Computed values

Experimentally, Li(H2SeO3)(HSeO3) (Pc) has an optical gap of 4.9 eV (single crystal, 298 K, approximate value, optical absorption edge). Within revPBE, lithium trihydrogen selenite in Pc, #7 (remark: it relaxed far from the starting structure) is found to have a theoretical smallest direct gap of 4.56 eV.
Within r2SCANh, Fe2BP3O12 in P63/m, #176 is found to have a theoretical smallest direct gap of 3.66 eV.
Within PBE+D3, silicon pyrophosphate in Pa-3, #205 is found to have a theoretical smallest direct gap of 5.64 eV.
Measurements on KBr (Fm-3m) find a band gap of 7.4 eV (rock salt, mostly low-temperature values). Within HSEsol, rock-salt KBr in Fm-3m is found to have a theoretical smallest direct gap of 5.52 eV.
Within AM05, ReO3-type scandium trifluoride is found to have a theoretical smallest direct gap of 6.74 eV.
In experiments on Ba2YTaO6 (Fm-3m), the band gap is 4.6 eV (powder, diffuse reflectance). barium yttrium tantalate in Fm-3m, #225 was studied in B3LYP, where its theoretical smallest direct gap equals 5.30 eV.
Experimentally, SmTe (Fm-3m) has a band gap of 0.63 eV. Within LC-ωPBE, rock-salt samarium monotelluride (4f electrons in the valence, on the r2SCAN+U structure) is found to have a theoretical smallest direct gap of 5.90 eV.
KAg2PS4 in I-42m (on the r2SCAN structure) was studied in DD-RSH-CAM with spin-orbit coupling, where its theoretical smallest direct gap equals 3.44 eV.
Within r2SCANh, RuIn3 in P42/mnm is found to have a theoretical smallest direct gap of 1.21 eV.
Within G₀W₀@r2SCAN, magnesium plumbide in Fm-3m, #225 (on the r2SCAN structure) is found to have a theoretical smallest direct gap of 0.72 eV.
In the lab, CaF2 (Fm-3m) shows a smallest direct gap of 11.7 eV (fluorite, single crystal, Γ15-Γ1 interband transition, above exciton peak, reflection spectra). CaF2 in Fm-3m was studied in revPBE, where its theoretical smallest direct gap equals 7.43 eV.
Measurements on Sn3N4 (Fd-3m) find a band gap of 1.55 eV (γ, spinel). Within HSE06, corrected for spin-orbit coupling, spinel tin(IV) nitride is found to have a theoretical smallest direct gap of 1.77 eV.
Experiment gives Cd3P2 (P42/nmc) a band gap of 0.5 eV. alpha-cadmium phosphide in P42/nmc, #137 (on the r2SCAN structure) was studied in HISS, where its theoretical smallest direct gap equals 1.00 eV.
Measurements on PbWO4 (I41/a) find an optical gap of 4.3 eV (exciton peak from polarized reflectivity). Within HSE06+D3, scheelite-type PWO in I41/a, #88 (remark: D3 may have made this false) is found to have a theoretical smallest direct gap of 4.54 eV.
In the lab, Cs3Bi2Br9 (P-3m1) shows an optical gap of 2.58 eV (layered vacancy-ordered triple perovskite, powder, 300 K, diffuse reflectance). Within RPBE, Cs3Bi2Br9 in P-3m1 is found to have a theoretical smallest direct gap of 2.83 eV.
1T-ferrous iodide (on the r2SCAN+U+rVV10 structure) was studied in G₀W₀@HSE06, where its theoretical smallest direct gap equals 3.14 eV.
In the lab, NaAl11O17 (P63/mmc) shows a band gap of 6.0 eV (β-alumina). NaAl11O17 in P63/mmc was studied in PBE, where its theoretical smallest direct gap equals 4.50 eV.
Within HSE06+D3, NaVSi2O6 in C2/c, #15 is found to have a theoretical smallest direct gap of 3.38 eV.
Within HISS, B1 lanthanum phosphide (on the r2SCAN+rVV10 structure) is found to have a theoretical smallest direct gap of 0.72 eV.
Within r²SCAN, phase II cesium nitrate is found to have a theoretical smallest direct gap of 4.00 eV.
Li2EuGeS4 in I-42m, #121 was studied in r2SCAN0, where its theoretical smallest direct gap equals 3.34 eV.
Experiment gives Cu2MgSiS4 (Pmn21) a band gap of 3.2 eV (powder, UV/Vis/NIR diffuse reflectance). Within LAK, Cu2MgSiS4 in Pmn21, #31 (on the r2SCAN structure) is found to have a theoretical smallest direct gap of 2.48 eV.
diamond-cubic germanium in Fd-3m, #227 was studied in SCAN, where its theoretical smallest direct gap equals 0.05 eV.
Within r2SCAN0, euclase (BeAlSiO4(OH)) is found to have a theoretical smallest direct gap of 9.00 eV.